Benchmark for ZnVO(SeO3)2 (P21/c)

Volume. Calculations give 14.11 Å³/atom with r2SCAN+U. In the lab it is 14.12 Å³/atom (293 K, diffraction).